| formula | space group | theory | remark | computed VBM–CBM gap [eV] | observed |
|---|---|---|---|---|---|
| ZrCu₂Sr₂S₅ | C2/m, no. 12 | DD-r²SCANH with spin-orbit coupling | - | 0.9 | - |
| Ni₄Cu₃BiO₁₂ | Im3̄, no. 204 | r²SCAN | - | 0.0 | - |
| Li₄GeO₄ (lithium orthogermanate) | Cmcm, no. 63 | HSE | - | 6.2 | - |
| BiSb3Te6 | R3m | HSE06+D3 | - | 0.3 | BiSb3Te6 (alloy, R-3m): band gap 0.17 eV (FTIR absorption edge) |
| ZnInGaSe4 | I-4 | r²SCANh | - | 2.3 | - |
| SbS₂ | C2/m, no. 12 | r²SCAN+rVV10 | - | 1.3 | - |
| cubic BZO | - | DD-r²SCANH with spin-orbit coupling | - | 5.6 | band gap 5.02 eV (powder, diffuse reflectance) |
| CdCa₂SeS₂ | Cmcm, no. 63 | DD-RSH-CAM with spin-orbit coupling | - | 3.4 | - |
| HfCa₂O₄ | Pbam, no. 55 | G0W0 with spin-orbit coupling | - | 6.3 | - |
| BeMgTe₂ | I4̄2d, no. 122 | TASK | - | 3.5 | - |
| Sb₂AsS₂ | C2/m, no. 12 | HSE | - | 0.7 | - |
| Sc₂HgO₄ | C2/m, no. 12 | r²SCANh | - | 3.3 | - |
| Mn4FeGa | Amm2 | r²SCAN | - | 0.0 | - |
| Ga₂MgSiN₄ | Pmn2₁, no. 31 | DD-r²SCANH with spin-orbit coupling | - | 5.2 | - |
| ZrPbO₄ | I4₁/a, no. 88 | HSE | - | 2.9 | - |
| Sc₂Mo₃O₁₂ (scandium molybdate) | Pbcn, no. 60 | HSE | - | 5.2 | - |
| ZnTmGe | P6₃/mmc, no. 194 | r²SCAN | 4f levels left out | 0.0 | - |
| Zn₂CdS₃ | Cmc2₁, no. 36 | DD-r²SCANH with spin-orbit coupling | - | 3.5 | - |
| sulvanite-type copper tantalum selenide | P4̄3m, no. 215 | HSE | - | 2.5 | band gap 2.36 eV (powder, optical measurement) |
| ZnCaO₂ | Pna2₁, no. 33 | r²SCAN | - | 2.7 | - |
| ZrLa₂O₅ | Pnma, no. 62 | HSE | - | 5.3 | - |
| Ni₂W | Immm, no. 71 | r²SCAN | - | 0.0 | - |
| ordered Ga₁.₇₅Al₀.₂₅O₃ | P1̄, no. 2 | DD-r²SCANH with spin-orbit coupling | - | 5.8 | - |
| Tl₃PO₄ (thallium(I) orthophosphate) | P6₃, no. 173 | HSE | - | 3.2 | - |
| Rb2TeS4 | P21/c | r²SCANh | - | 2.5 | - |
| Sn₂InNa | P2₁2₁2₁, no. 19 | r²SCANh | - | 0.7 | - |
| CuYSrTe₃ | Cmcm, no. 63 | HSE | - | 1.2 | - |
| Ga₂AgAsSe₂ | I4̄m2, no. 119 | HSE | - | 0.8 | - |
| SnZr₃O₈ | Fmm2, no. 42 | r²SCAN+rVV10 | - | 4.0 | - |
| MgCa₃Te₄ | R3̄m, no. 166 | DD-r²SCANH with spin-orbit coupling | - | 2.6 | - |
| Au₃Lu₃Sb₄ | I4̄3d, no. 220 | HSE | - | 1.0 | - |
| Mn4Nb2O9 | P-3c1 | HSE | - | 3.4 | - |